Simulation summary

Crystal, Space group, Case, experiment, Functional, Remark, Result
hexagonal Nb4B2SnTe, "P-6m2, hexagonal", [11-20] axis strained uniaxially by +1.2%, -, GGA-PBEsol, -, "density of states within about 0.2 eV of the Fermi level 0.406 states/eV per atom; energy relative to the unstrained cell 1.077 meV/atom; uniaxial stress, positive in tension 1.976 GPa"
hexagonal FrZnI3, "P6_3/mmc, hexagonal", -, -, GGA-PBEsol, -, bulk modulus 13 GPa
monoclinic PbZn3Se2STe, "Cm, monoclinic", -, -, PET-MAD-S 1.6 (machine-learned potential), -, shear modulus (Hill average) 17.34 GPa; Young's modulus (Hill average) 46.14 GPa; Poisson's ratio (Hill average) 0.331; longitudinal speed of sound in a polycrystal 3.443 km/s; transverse speed of sound in a polycrystal 1.732 km/s; elastic Debye temperature 195.5 K
rhombohedral Sn2PbSi, "R3m, rhombohedral", -, -, r²SCAN, -, formation energy 0.20 eV/atom
MgZn2O3, I4/mmm, "+2.25% biaxial strain in the (001) plane, other dimensions held", "MgZn2O3 (alloy, P63mc): band gap 3.99 eV (film, optical transmission)", DD-RSH-CAM, -, calculated smallest direct gap 5.099 eV
cubic BN, "F-43m, cubic", [001] axis strained uniaxially by -1.2%, -, optB88-vdW, -, "energy relative to the unstrained cell 2.058 meV/atom; uniaxial stress, positive in tension -8.710 GPa"
monoclinic ordered CuGaTe1.5S0.5, "C2, monoclinic", -, -, MN15, -, calculated band gap 2.90 eV
orthorhombic ordered RbKSe0.5S0.5, "Pmn2_1, orthorhombic", "biaxially strained by +1% in the (010) plane, cell otherwise fixed", -, LDA, -, calculated band gap 1.82 eV
cubic Mn3Al, "Fm-3m, cubic", -, -, OFR2, not the ground state, density of states within about 0.2 eV of the Fermi level 0.777 states/eV per atom; mean Fermi velocity 1.924 10⁵ m/s; spin polarisation near the Fermi level -60.92 %; largest spin moment on one atom 1.595 μB
monoclinic Ag2CdGeTe2Se2, "C2, monoclinic", "biaxially strained by +1.5% in the (100) plane, cell otherwise fixed", -, HSE, -, "calculated smallest direct gap 0.666 eV; energy relative to the unstrained cell 3.812 meV/atom; mean in-plane stress, positive in tension 1.343 GPa"
monoclinic TaPdTe3S, "Cm, monoclinic", at the lattice parameters of PtPdTe3S, -, r²SCAN+D3(BJ), -, lowest optical phonon at the zone centre (negative if imaginary) 50.30 cm⁻¹
trigonal Co2ZnGe2, "P-3m1, trigonal", at the lattice parameters of Co2SiGe2, -, r²SCAN, without LO-TO splitting, highest zone-center phonon 289 cm-1